Calculated properties

Calculations on Sn7S2Se2Te3 (R-3m) (-2.4% biaxial strain in the (0001) plane) with PET-OMat-S (machine-learned potential) yield a volume of 28 Å³/atom.

With r²SCAN, we obtain for AgCu5 (R32) a volume of 12 Å³/atom.

With GGA-PBEsol, we obtain for In4Ga3P3As4 (#160) (at 4.5 GPa) a volume of 23 Å³/atom.

With BLYP, we obtain for ScBiO4 (#65) (at 6 GPa) a volume of 14 Å³/atom.

Calculations on WNb6 (#139) with PET-OMat-S (machine-learned potential) yield a volume of 18 Å³/atom.

Calculations on Li3PtPd8 (#166) with HSE yield a volume of 17 Å³/atom.

With r²SCAN, we obtain for Zn2CdSnO4 (#44) a volume of 16 Å³/atom.

Calculations on Rb2MgIBr3 (#71) with PET-MAD-S 1.6+D3(BJ) (machine-learned potential) yield a volume of 37 Å³/atom.

In the lab, unstrained CaFCl (P4/nmm) shows a volume of 17.23 Å³/atom (diffraction). With GGA-PBEsol, we obtain for rorisite (CaFCl) (-1.2% biaxial strain in the (001) plane) a volume of 17 Å³/atom.

Calculations on La2RhPdB2N2 (#21) with r2SCAN+D3(BJ)-ATM yield a volume of 14 Å³/atom.

With r²SCAN, we obtain for Ta3Ti4 (I4/mmm) (remark: doubtful: it relaxed to a cell whose proportions differ from the given one's by over 8%) a volume of 17 Å³/atom.

With GGA-PBEsol, we obtain for PbGe11Si2 (R3m) a volume of 24 Å³/atom.

With PET-MAD-S 1.6+D3(BJ) (machine-learned potential), we obtain for LaTaN2O (#69) (+1.5% biaxial strain in the (001) plane) a volume of 13 Å³/atom.

Calculations on MgCoMn2B (P4/mmm) with GGA-PBEsol yield a volume of 12 Å³/atom.

With GGA-PBEsol, we obtain for In3GaAlSb5 (#44) a volume of 32 Å³/atom.

Calculations on Nb5Ag (#65) (+0.8% uniaxial strain along [001]) with SevenNet-l3i5 (machine-learned potential) yield a volume of 18 Å³/atom.

Calculations on TiPd2 (#139) with PET-OMAD-S (machine-learned potential) yield a volume of 15 Å³/atom.

With GGA-PBEsol, we obtain for Ca2Pt2GaSn3 (#8) (at 1.5 GPa) a volume of 21 Å³/atom.

Calculations on Ag2CuSbSe4 (#38) with GGA-PBEsol yield a volume of 23 Å³/atom.

With GGA-PBEsol, we obtain for Ca5Ga2P4 (#64) (at 8 GPa) a volume of 22 Å³/atom.

Calculations on TlGaSSe (#186) (+1.2% uniaxial strain along [11-20]) with rev-vdW-DF2 yield a volume of 26 Å³/atom.

With LDA, we obtain for NbW4Co5 (#123) a volume of 13 Å³/atom.

With GGA-PBEsol, we obtain for K2MnFCl4 (#123) a volume of 25 Å³/atom.

With r²SCAN, we obtain for Ru4RhNi (#156) (at 5 GPa) a volume of 13 Å³/atom.

Calculations on Cs3RbK2Bi2 (#156) with GGA-PBEsol yield a volume of 50 Å³/atom.

When C12H6N2O2S2 (P21/c) at ambient pressure is measured, the volume is 11.47 Å³/atom (171 K, diffraction). Calculations on C12H6N2O2S2 (#14) (at 6 GPa) with PET-MAD-S 1.6+D3(BJ) (machine-learned potential) yield a volume of 9 Å³/atom.

With GGA-PBEsol, we obtain for SrRuNi3O8 (#166) (remark: doubtful) a volume of 13 Å³/atom.

Calculations on Au2TiF6 (#162) with rMS-RPBEl yield a volume of 15 Å³/atom.

With GFN1-xTB (tight binding), we obtain for InAl3P4 (#38) a volume of 23 Å³/atom.

With r²SCAN, we obtain for PtAuIn3 (#10) a volume of 21 Å³/atom.

With SevenNet-l3i5 (machine-learned potential), we obtain for Hf6CdBi2 (P-62m) (remark: doubtful: it relaxed to a cell whose proportions differ from the given one's by over 8%) a volume of 23 Å³/atom.

In experiments on unstrained InP (F-43m), the volume is 25.03 Å³/atom (diffraction). Calculations on rock-salt InP (-1.5% biaxial strain in the (001) plane) with AM05 yield a volume of 20 Å³/atom.